Simulation summary

According to DFT-r2SCAN, TiNbNi2 [#59] has a magnetic moment of 0.0 Bohr magnetons per atom. At the DFT-r2SCAN level, Sc2In2N3 [#164] shows a magnetic moment of 0.0 Bohr magnetons per atom. According to DFT-r2SCAN, Li3ScNi2 [Fd-3m] has an enthalpy of formation of 0.0 eV/atom. According to r2SCAN+rVV10, MgNi2Bi [Amm2] (remark: the magnetic order is undecided) has a maximum on-site magnetic moment of 0.43 μB, a magnetization of 0.00 T, a modulus of the electron spin polarization P(E_F) of 0.00 % and an energy by which FM order is favored over the best competing order of 0.0 meV per magnetic atom. At the DFT-r2SCAN level, FeNi5Ge2 [#141] shows a bulk modulus of 200 GPa. According to DFT-r2SCAN, the (101) surface of Mn2Ir3Al3 [P4/mmm] has a surface energy of 2.3 J m⁻². According to DFT-r2SCAN, CaTiC [#129] has a cell volume per atom of 20 Å^3/atom. At the DFT-r2SCAN level, HfNbCu2 [#6] shows a density ρ of 10.56 g/cm3, an E_hull (compound itself excluded from the hull) of 47 meV atom⁻¹, a crystal binding energy relative to isolated atoms of 5.23 eV/atom and an electronic DOS g(E_F) of 0.63 per eV per atom. According to r2SCAN+rVV10, CoNi2Zn2P2S2 [#38] has an enthalpy of formation of -0.6 eV/atom. According to r2SCAN+rVV10, YSn2TaN4 [#1] has a cell volume per atom of 17 Å^3/atom. According to r2SCAN with spin-orbit coupling, GaSnTe [#166] has an E_g (r2SCAN+SOC) of 0.00 eV. According to DFT-r2SCAN, LaV2Cu2 [P3m1] has a cell volume per atom of 18 Å^3/atom. According to derived from the RPA on the volume (on r2SCAN's orbitals), CaCo2AlSi2 [#38] has a density (RPA) of 4.38 g/cm3. At the r2SCAN+rVV10 level, the (111) surface of Cu2GeSb2S6 [P-42m] (remark: may be polar) shows a surface energy of 0.4 J m⁻². According to r2SCAN+rVV10, Sc4As2S3 [#5] has an enthalpy of formation of -1.9 eV/atom. In the lab, ScAl3C3 (P63/mmc) shows a volume of 11.68 Å³/atom (diffraction). At the r2SCAN+rVV10 level, ScAl3C3 [#194] shows a cell volume per atom of 12 Å^3/atom. According to DFT-r2SCAN, Mn4GeSe2 [#164] has an elastic shear modulus of 12 GPa and an E of 32 GPa. In experiments on As4Se4 (monoclinic, P21/c), the formation enthalpy is -154 kJ/mol (298.15 K). At the r2SCAN+rVV10 level, AsSe [#12] shows an enthalpy of formation of -0.1 eV/atom. At the r2SCAN+rVV10 level, Cu3NbTe4 [#111] shows a first-step O2 uptake by mass of 5.0 %. At the DFT-r2SCAN level, TiV2O4 [P-3m1] shows a bulk modulus of 122 GPa. In experiments on Si3N4 (P63/m), the bulk modulus is 259 GPa (single crystal, from elastic constants measured by Brillouin scattering). According to DFT-r2SCAN, Si3N4 [#121] has a bulk modulus of 212 GPa. At the DFT-r2SCAN level, Ca3Si4 [#176] shows a cell volume per atom of 22 Å^3/atom. According to DFT-r2SCAN, Sr3LaWN5 [P1] has an enthalpy of formation of -1.1 eV/atom. According to DFT-r2SCAN, Ta3W [#123] has a ρ_0λ of 6.5 10⁻¹⁶ Ω m², a best-axis resistivity scaling figure of merit ρ_0 × λ of 5.0 10⁻¹⁶ Ω m², a resistivity–mean free path product along the least favorable axis of 16.0 10⁻¹⁶ Ω m² and a spin polarization P of the electric current (P < 0 for minority spin) of 0.00 %.